First-principles data

Compound  Space group  lab value  Functional  Mean atomic volume [Å3/atom]
zincblende ZnTe  -  volume 28.08 Å³/atom (diffraction)  vdW-DF-cx  29.2
BaSrZr2O6  Cmmm, #65  -  DFT-r2SCAN  14.5
Ba2SrCo3O6  C2, #5  -  PET-OMat-S (machine-learned potential)  16.8
Sn4S3Se  Pm, #6  -  rev-vdW-DF2  25.4
ZnAl2  Immm  -  MACE-MPA-0 (machine-learned potential)  16.2
Na2BiSbO6  R3, #146  -  MACE-MPA-0+D3(BJ) (machine-learned potential)  13.6
ScBiSb2Te6  Pm, #6  -  PBE+D3(BJ)  31.5
Ta3Nb4VC5N3  Cm, #8  -  DFT-r2SCAN  11.0